Q: What does DFT-PBEsol give for a neutral Hf-site vacancy in BaHfAl4 (R3m) (under +1% of biaxial strain in the (111) plane, 24-atom cell)?
A: The average DOS within approximately ±0.4 eV of the Fermi level is 0.626 states/eV per atom.

Task: estimate the DFT-PBEsol result for In substituting for Si (site 1 of 4) in GeSi2N4 (Pm) (1 in 8).
Answer: cell length a 7.847 Å, lattice constant b 3.018 Å, unit-cell edge length c 7.965 Å, mean dopant–neighbour distance over the 4 closest atoms 2.018 Å and lattice volume change on a per-atom basis 4.745 %

Q: What does rev-vdW-DF2 give for ordered BeBr1.5Cl0.5 (Cm)?
A: The mean atomic volume is 25.1 Å³ per atom.

Q: What does r2SCAN+rVV10 give for t-ZrO2(100) (3.6 Å film)?
A: The electron affinity χ is 2.41 eV.
Experimentally, ZrO2 (phase not stated) has an electron affinity of 2.07 eV.

Q: What does DFT-PBE give for La3Ti2AlO9 (P-3m1) (remark: doubtful: the cell and its end members may not have kept one structure)?
A: The excess enthalpy over a mechanical mixture of Pm-3m LaAlO3 and Pm-3m LaTiO3 is 24.75 meV per atom.

Task: estimate the r2SCAN+rVV10 result for ZrTi2(11-20) (P-6m2) (11.7 Å film) (remark: doubtful: it includes the strain energy of another functional's geometry).
Answer: surface energy per unit area 2.25 J/m2

Task: estimate the PBE+D3(BJ) result for BiAsSb2Se3Te3 (Pm).
Answer: heat of formation -0.20 eV per atom

Q: What does AM05 give for a neutral Si-on-C antisite (site 2 of 3) in Si5C3Ge2 (P3m1) (30-atom cell, from the pure elements) (remark: doubtful: it includes the strain energy of another functional's geometry)?
A: The ΔE_f is 0.79 eV.

Task: estimate the DFT-PBE result for Ni-site Au in Co3Ni2Si10 (P-1) (1 in 4).
Answer: average DOS within approximately ±0.4 eV of the Fermi level 0.215 states/eV per atom

Q: What does DFT-HSE06 give for Lu2Si2O7(110) (C2/m) (15.9 Å film)?
A: The calculated direct gap E_g,dir is 5.797 eV.
As measured, bulk Lu2Si2O7 (C2/m) has an optical gap of 7.15 eV (10 K, exciton peak in synchrotron VUV luminescence excitation).

Task: estimate the DFT-PBE result for SiO2(010) (Cc) (4.4 Å film).
Answer: mean NN distance 1.641 Å, film thickness measured between the outermost atomic centers 2.287 Å and shortest interatomic contact 1.620 Å

Q: What does DFT-PBEsol give for a slab model of the (001) surface of Co3Pd2 (about 8 Å thick ({210} on the underlying cubic axes))?
A: The magnetic moment is 1.24 μB/atom.

Q: What does HSE06@PBE give for HfGeO4 (Cmmm)?
A: The calculated direct gap E_g,dir is 3.186 eV.

Q: What does PET-MAD-S 1.6 (machine-learned potential) give for TiMoW2Ge8 (Pm)?
A: The mean atomic volume is 15.8 Å³ per atom.

Task: estimate the DFT-HSE06 result for Ru4Pb3Si (R3).
Answer: calculated gap between the highest occupied and lowest unoccupied levels 0.200 eV

Task: estimate the DFT-PBEsol result for B4N3P(010) (Cm) (6.8 Å film) (remark: doubtful: it includes the strain energy of another functional's geometry).
Answer: surface energy per unit area 1.28 J/m2

Q: What does PBE+D3(BJ) give for a two-dimensional structure of TiVP2S6 (C2) (2 layers) (remark: doubtful)?
A: The energy of cleavage is 0.44 J/m2.

Q: What does DFT-PBEsol give for the (11-20) surface of B2NP (R3m) (7.3 Å film)?
A: The E_vac − E_VBM is 5.07 eV.

Q: What does DFT-PBEsol give for ZnSiO3 (C2/m)?
A: The mean atomic volume is 9.2 Å³ per atom.
In the lab, ZnSiO3 (C2/c) shows a volume of 11.05 Å³/atom (diffraction).

Q: What does DFT-r2SCAN give for a neutral Ge vacancy in alpha-quartz GeO2 (P3121) (27-atom cell, Ge-rich) (remark: doubtful: it includes the strain energy of another functional's geometry)?
A: The ΔE_f is 12.19 eV.

Q: What does rev-vdW-DF2 give for a sheet of GeBiSbSe4 (R3m) (1 layer) (remark: doubtful)?
A: The E_vac − E_VBM is 5.12 eV.

Task: estimate the DFT-PBEsol result for ordered In0.2Ga0.8P0.2Sb0.8 (Cm).
Answer: cell length a 22.29 Å, lattice constant b 4.288 Å, unit-cell edge length c 6.037 Å, ρ_calc 5.446 g cm⁻³, mean NN distance 2.557 Å and conventional unit cell angle β 105.5 deg

Task: estimate the DFT-r2SCAN result for ScInAl2O6 (R3).
Answer: effective mass of electrons 0.45 m0

Q: What does r2SCAN+rVV10 give for Sb substituting for Zr in HfZrS4 (P-3m1) (1 in 4) (remark: doubtful: the moment doesn't fit the electron count, so bands are partly filled on this k-mesh)?
A: The calculated width of the largest electronic gap close to E_F is 0.457 eV and the calculated gap between the highest occupied and lowest unoccupied levels is 0.000 eV.

Q: What does DFT-PBE give for the (001) surface of B20 CoSi (P213) (11.0 Å film)?
A: The vacuum work function is 4.50 eV.
Experiment gives CoSi (P213) a work function of 4.87 eV (polycrystal).

Task: estimate the DFT-r2SCAN result for PtSn4 (C2/c).
Answer: cell length a 6.461 Å, lattice constant b 11.46 Å and unit-cell edge length c 6.458 Å

Task: estimate the DFT-PBE result for TiPtSi2 (Pmn2_1).
Answer: cell length a 3.567 Å, lattice constant b 5.518 Å, unit-cell edge length c 6.308 Å, ρ_calc 7.999 g cm⁻³, mean NN distance 2.528 Å and shortest interatomic contact 2.511 Å

Task: estimate the DFT-PBEsol result for Co-site Pb in layered LiCoO2 (R-3m) (1 in 7).
Answer: cell length a 2.906 Å, unit-cell edge length c 14.04 Å, mean dopant–neighbour distance over the 6 closest atoms 2.165 Å and lattice volume change on a per-atom basis 8.445 %

Q: What does DFT (LDA) give for Ti2Si2N4SO (Cm) (remark: doubtful: it includes the strain energy of another functional's geometry)?
A: The excess enthalpy over a mechanical mixture of Cm TiSiN2O and Cm TiSiN2S is -6.293 meV per atom.

Task: estimate the DFT-r2SCAN result for Sn3Se2Te(11-20) (P-3m1) (6.5 Å film).
Answer: vacuum work function 4.20 eV

Task: estimate the PET-OMat-S (machine-learned potential) result for ScVC2(10-10) (R-3m) (5.3 Å film).
Answer: surface energy per unit area 2.57 J/m2

Q: What does DFT-PBE give for the (11-20) surface of HfNbN2 (P-6m2) (6.1 Å film)?
A: The average DOS within approximately ±0.2 eV of the Fermi level is 0.492 states/eV per atom.